crystal; symmetry; case; method; result; experiment
tetragonal InGa3P4; P-4m2, #115; -; GFN1-xTB (tight binding); "elastic constant C44 45.91 GPa; Poisson's ratio (Hill average) 0.287; Vickers hardness (empirical estimate) 5.437 GPa; longitudinal speed of sound in a polycrystal 5.476 km/s; transverse speed of sound in a polycrystal 2.995 km/s; elastic Debye temperature 348.8 K"; -
Sn5Ge2Si3; R3m; -; PET-MAD-S 1.6 (machine-learned potential); elastic constant C44 24.43 GPa; -
C15 CaAl2; Fd-3m, #227; -; MACE-MPA-0 (machine-learned potential); "shear modulus (Hill average) 41.02 GPa; Young's modulus (Hill average) 99.11 GPa; elastic constant C11 109.6 GPa; elastic constant C12 30.13 GPa; elastic constant C44 41.91 GPa; Poisson's ratio (Hill average) 0.208"; Young's modulus 85.5 GPa (nanoindentation), C11 97 GPa
AlB2-type TiB2; P6/mmm; +2.25% shear strain between [0001] and [1-100]; SevenNet-0 (machine-learned potential); "energy relative to the unstrained cell 2.047 meV/atom; shear stress 3.394 GPa"; -
orthorhombic Mo3VS8; Imm2, #44; -; GFN1-xTB (tight binding); density of states within about 0.4 eV of the Fermi level 0.418 states/eV per atom; -
tetragonal Ba2TiSnO6; I4/mmm, #139; on the lattice of Sr2TiSnO6; LDA; static permittivity 21; -
Ge3Si11; R3m; -0.5% uniaxial strain along [0001]; GFN1-xTB (tight binding); "hole mass (harmonic mean over directions) 0.243 m_e; energy relative to the unstrained cell 0.233 meV/atom; uniaxial stress, positive in tension -0.669 GPa"; -
trigonal TaMoN2; P-3m1, #164; +1.6% biaxial strain in the (10-10) plane; PET-OMAD-S (machine-learned potential); volume 10 Å³/atom; -